We ran r²SCAN on the magnesium cobalt molybdenum oxide MgCoMo2O8 in C2/m and found that its maximum spin magnetic moment on a single atom is 2.700 μ_B.
When a 2D sheet of Mn2SbPSe6 is calculated with HSE06, the maximum spin magnetic moment on a single atom is 4.244 μ_B.
When the nickel vanadium aluminum oxide NiVAlO4 in Imma is calculated with PBE+U, the maximum spin magnetic moment on a single atom is 1.870 μ_B.
When the magnesium copper oxide MgCuO2 in P-6m2 is calculated with LDA (remark: doubtful), the maximum spin magnetic moment on a single atom is 0.281 μ_B.
When V2Ru2O7 in Fd-3m is calculated with PBE+U, the maximum spin magnetic moment on a single atom is 2.020 μ_B.
We ran PBE+D3(BJ) on chromous iodide in P2_1 (-3% uniaxial deformation along [100], cell otherwise fixed) and found that its maximum spin magnetic moment on a single atom is 3.368 μ_B, its total energy per atom referenced to zero strain is 6.397 meV per atom and its uniaxial stress (tension positive) is -2.076 GPa. In the lab, unstrained CrI2 (Cmc21) shows an ordered moment of 2.95 μB (for Cr, 8 K, time-of-flight neutron powder diffraction).
When Li2CoCuO4 in I-4m2 is calculated with PBEsol (remark: doubtful), the maximum spin magnetic moment on a single atom is 1.013 μ_B.
We ran vdW-DF-C09 on chromium orthoniobate in I-4m2 and found that its maximum spin magnetic moment on a single atom is 2.608 μ_B.
We ran r²SCAN on the lithium scandium manganese oxide Li4ScMn3O8 in C2/m and found that its maximum spin magnetic moment on a single atom is 3.710 μ_B.
When the sodium vanadium oxide Na5VO4 in Pmmn is calculated with PBE+U, the maximum spin magnetic moment on a single atom is 1.860 μ_B.
When KBiV2O6 in P4mm is calculated with r²SCAN, the maximum spin magnetic moment on a single atom is 1.000 μ_B.
We ran HSEsol on MoSn3S8 in R-3m (remark: not the ground state) and found that its maximum spin magnetic moment on a single atom is 1.288 μ_B.
When cesium tribromocuprate(II) in P6_3/mmc is calculated with MS2, the maximum spin magnetic moment on a single atom is 0.533 μ_B.
We ran PBE on a sheet of CrSnTe3 and found that its maximum spin magnetic moment on a single atom is 2.988 μ_B.
We ran r²SCAN on the potassium palladium nickel fluoride KPdNiF5 in Imma and found that its maximum spin magnetic moment on a single atom is 1.740 μ_B.
We ran PBEsol on the cesium molybdenum sodium fluoride Cs2MoNaF6 in Fm-3m (+1.2% equibiaxial strain in (111)) and found that its maximum spin magnetic moment on a single atom is 2.515 μ_B.
We ran PBE+U on the silver cobalt nickel fluoride Ag2CoNiF7 in C2/m and found that its maximum spin magnetic moment on a single atom is 3.070 μ_B.
We ran PBE on BaFe2P2I2 in Immm (spins alternating (100) planes) and found that its maximum spin magnetic moment on a single atom is 1.957 μ_B.
We ran r²SCAN on Ba5Fe2V3O14 in P-3m1 and found that its maximum spin magnetic moment on a single atom is 3.850 μ_B.
When FeNO4 in Cmcm is calculated with PBE+U, the maximum spin magnetic moment on a single atom is 4.280 μ_B.
When the chromium manganese silicide CrMn2Si6 in C222 is calculated with PBE, the maximum spin magnetic moment on a single atom is 1.210 μ_B.
We ran PBE+U on BiMn2SbO6 in R3 (biaxially strained by +2.25% in the (0001) plane, cell otherwise fixed) and found that its maximum spin magnetic moment on a single atom is 4.020 μ_B.
We ran PBE+U on Sr3Ni2MoO9 in P63/mmc and found that its maximum spin magnetic moment on a single atom is 1.510 μ_B.
When Bi2TiFeO6 in Amm2 (-1.5% biaxial strain in the (001) plane) is calculated with PBE, the maximum spin magnetic moment on a single atom is 3.388 μ_B, the total energy per atom referenced to zero strain is 4.364 meV per atom and the direction-averaged in-plane stress σ_ip (positive for tension) is -2.827 GPa.